First-principles data

| compound | space group | case | functional | remark | result | observed |
|---|---|---|---|---|---|---|
| AgCuS (silver copper sulfide) | #194 | in the NaCuS lattice | r2SCAN | - | theoretical VBM–CBM gap 0.00 eV | unstrained AgCuS (room-temperature orthorhombic (beta), Cmc21): band gap = 0.9 eV (optical diffuse reflectance) |
| perovskite KTO | - | - | HSE06 | - | volume per atom 12.7 Å3/atom | volume = 12.69 Å³/atom (298 K, diffraction) |
| KB<sub>2</sub>NbO<sub>6</sub> | #148 | - | HSE06 | - | theoretical VBM–CBM gap 4.34 eV | - |
| Zr2AgSi | P4/mmm | - | PBEsol | - | ρ × λ parallel to the c axis 25.27 10⁻¹⁶ Ω m² | - |
| Zr<sub>2</sub>Pt<sub>2</sub>GaSb | #122 | - | PET-OMAD-S (machine-learned potential) | - | G<sub>VRH</sub> 63.03 GPa; Hill Young's modulus E<sub>H</sub> 164.8 GPa; elastic stiffness coefficient c<sub>11</sub> 211.2 GPa; elastic stiffness coefficient c<sub>12</sub> 110.0 GPa; elastic stiffness coefficient c<sub>13</sub> 108.6 GPa; elastic stiffness coefficient c<sub>33</sub> 207.9 GPa | - |
| TiMo<sub>2</sub>CN<sub>2</sub> | #107 | - | PET-OMAD-S (machine-learned potential) | - | lowest zone-center optical phonon frequency (negative if imaginary) 39.83 1/cm | - |
| MgZn<sub>3</sub>Se<sub>2</sub>Te<sub>2</sub> | #156 | (0001) plane strained biaxially by -2.4% | HSE06 | - | relative change in the (0001) interplanar spacing 1.448 % | - |
| CaSiO<sub>3</sub> (calcium metasilicate) | #74 | - | GW (G₀W₀@r²SCAN) | - | theoretical lowest direct bandgap 6.760 eV | - |
| Mo<sub>6</sub>B<sub>3</sub>C | #38 | - | rVV10 | - | volume per atom 11.6 Å3/atom | - |
| Ni<sub>3</sub>Sn | #194 | (10-10) plane strained biaxially by -0.8% | PBEsol | - | D(E) averaged from about 0.2 eV below to about 0.2 eV above E<sub>F</sub> 0.580 states/eV per atom; strain energy E<sub>s</sub> 1.670 meV per atom; half-trace of the in-plane stress tensor (compression negative) -2.753 GPa | - |
| Ag<sub>2</sub>CdSiSe<sub>2</sub>Te<sub>2</sub> | #42 | - | PET-MAD-S 1.6 (machine-learned potential) | - | lowest zone-center optical phonon frequency (negative if imaginary) 26.84 1/cm | - |
| YPd2CuGa2 | P-3m1 | - | optB88-vdW | - | D(E) averaged from about 0.2 eV below to about 0.2 eV above E<sub>F</sub> 0.449 states/eV per atom | - |
| Ag2CdGeSe3Te | Cm | -0.8% biaxial strain in the (010) plane | r2SCAN | - | theoretical VBM–CBM gap 0.21 eV | - |
| RhAl (rhodium aluminide) | #123 | in the AgAl lattice | PBEsol | - | basal-plane ρλ 10.33 10⁻¹⁶ Ω m²; ρ × λ parallel to the c axis 6.690 10⁻¹⁶ Ω m² | - |
| B<sub>5</sub>N<sub>3</sub>PAs | #44 | shear strain of +2.25% between the [001] and [100] directions | GFN1-xTB (tight binding) | - | lowest zone-center optical phonon frequency (negative if imaginary) 169.5 1/cm | - |
| Co<sub>5</sub>PtNi<sub>2</sub> | #139 | - | r2SCAN | - | ΔH<sub>f</sub> -0.04 eV atom⁻¹ | - |
| ZrNbRe2 | P4/mmm | - | r2SCAN | - | lowest zone-center optical phonon frequency (negative if imaginary) 125.7 1/cm | - |
| PdAuCuZn | #47 | - | r2SCAN | - | ρ(300 K) 5.0 μΩ cm | - |
| KLi<sub>2</sub>PS<sub>4</sub> | #121 | - | optB86b-vdW | - | theoretical lowest direct bandgap 2.437 eV | - |
| Mo<sub>2</sub>Ru<sub>2</sub>CN | #6 | - | PBEsol | - | ΔH<sub>f</sub> 0.02 eV atom⁻¹ | - |
| Sc<sub>3</sub>Ru<sub>2</sub>In<sub>3</sub> | #189 | - | r2SCAN | - | D(E) averaged from about 0.2 eV below to about 0.2 eV above E<sub>F</sub> 0.648 states/eV per atom | - |
| FrK<sub>2</sub>I<sub>2</sub>Br | #8 | - | PET-MAD-S 1.6 (machine-learned potential) | - | bulk modulus B<sub>0</sub> 10 GPa | - |
| Sr<sub>2</sub>Ni<sub>2</sub>Ru<sub>2</sub>Si<sub>3</sub>Ge | #5 | (001) plane strained biaxially by -1.5% | PBEsol | - | D(E) averaged from about 0.2 eV below to about 0.2 eV above E<sub>F</sub> 0.401 states/eV per atom; strain energy E<sub>s</sub> 5.270 meV per atom; half-trace of the in-plane stress tensor (compression negative) -3.384 GPa | - |
| RbAgO2 | Cmcm | - | HSE06 | - | theoretical VBM–CBM gap 2.66 eV | - |
| ScMoN<sub>3</sub> | #63 | - | r2SCAN | - | electron effective mass m* 0.76 m₀ | - |
| Cd<sub>2</sub>MgS<sub>2</sub>Te | #44 | - | r2SCAN | - | volume per atom 27.6 Å3/atom | - |
| TiSi<sub>5</sub>C<sub>6</sub> | #146 | - | DD-r²SCANH | - | theoretical lowest direct bandgap 3.222 eV | - |
| ZrPtS<sub>3</sub>Te | #156 | - | PBEsol | doubtful: it includes the strain energy of another functional's geometry | ΔH<sub>f</sub> -0.87 eV atom⁻¹ | - |
| ordered GaAs<sub>0.4</sub>Sb<sub>0.6</sub> | #166 | - | HSE06 | - | theoretical VBM–CBM gap 0.00 eV | - |
| AuZn | #221 | in the AuCu lattice | r2SCAN | - | D(E) averaged from about 0.2 eV below to about 0.2 eV above E<sub>F</sub> 0.214 states/eV per atom; average Fermi velocity 16.05 10⁵ m/s | - |
| orthorhombic perovskite BTO | - | shear strain of +3% between the [010] and [001] directions | HSE06 | - | theoretical VBM–CBM gap 3.54 eV | unstrained BaTiO3 (tetragonal, P4mm): band gap = 3.3 eV |
| τ-manganese aluminum | - | uniaxial strain ∥ [100]: +1%, transverse dimensions constant | HISS | doubtful | strain energy E<sub>s</sub> 0.957 meV per atom; stress along the uniaxial loading direction (positive for tension) 1.748 GPa | - |